First-principles data

1. rock salt IK: optB86b-vdW longitudinal speed of sound 2.64 km/s, transverse speed of sound 1.46 km/s, Debye temperature 130 K [observed: longitudinal speed of sound = 2.57 km/s (298 K), transverse speed of sound = 1.371 km/s (NaCl structure, polycrystal, derived from elastic constants and density, VRH average), Debye temperature = 132 K (rocksalt, calorimetric, low-temperature limit)]
2. C₈Rb (space group No. 70): HSE06 volume 13.3 Å³ per atom
3. Ba₃Se₇Th (space group No. 44): vdW-DF-cx energy of formation -1.69 eV per atom
4. chalcopyrite AlCuS₂ (space group No. 122): RPBE volume 19.4 Å³ per atom [observed: volume = 18.57 Å³/atom (diffraction)]
5. Li3BO3 (space group P21/c): RPBE electronic permittivity 2.58
6. antifluorite Mg2Ge (space group Fm-3m), on the r2SCAN structure: RPA cohesive energy 2.58 eV per atom
7. zinc blende GaSb: HSE06+D3 TO phonon at Γ 238 cm⁻¹ [observed: zone-centre TO phonon = 231 cm⁻¹ (zincblende, single crystal, 300 K, Raman scattering)]
8. AlB2-type B₂Cr: HSEsol volume 7.8 Å³ per atom [observed: volume = 7.82 Å³/atom (diffraction)]